DFT results

tetragonal Ba2TaSnO6 (barium tantalum tin oxide) in P4/mmm, #123, +1.5% biaxial strain parallel to (001) by SevenNet-0 (machine-learned potential) => energy relative to the unstrained structure 5.779 meV/atom, average of the two in-plane principal stresses (tension taken as positive) 4.095 GPa
monoclinic HfMo3N4 (hafnium molybdenum nitride) in P2/m, #10 by PBE => D(E) averaged from about 0.2 eV below to about 0.2 eV above EF 0.452 states/eV per atom
trigonal LiInS2 (lithium indium sulfide) in P3m1, #156 by PBEsol (remark: doubtful) => average high-frequency dielectric constant 5.463
palmierite-type Sr3P2O8, +1% [11-20] uniaxial strain by LAK => volume 13.0 Å3/atom [measured: unstrained Sr3P2O8 (R-3m): volume = 12.76 Å³/atom (300 K, diffraction)]
tetragonal Ga3AlAs4 (gallium aluminum arsenide) in P-4m2, #115, +1% biaxial strain parallel to (001) by PBE0+D4 => calculated Eg 2.02 eV [measured: Ga0.75Al0.25As (alloy, F-43m): band gap = 1.81 eV (film, 300 K, direct, reflectivity)]
cubic BaTiO3 in Pm-3m by GW (G0W0 from PBE) => calculated Eg 3.06 eV [measured: band gap = 3.41 eV (thermal gap from high-temperature equilibrium conductivity (above 600 C), conductivity minimum vs PO2)]
GaCoO3 in Pm-3m, on the lattice of InCoO3 by LDA => D(E) averaged from about 0.2 eV below to about 0.2 eV above EF 0.709 states/eV per atom, spin polarization near the Fermi level -63.06 %, largest atomic spin magnetic moment 1.352 μB
orthorhombic SnGeSeTe in Pmn21, #31 by GLLB-SC (remark: doubtful) => electron effective mass 0.24 m_e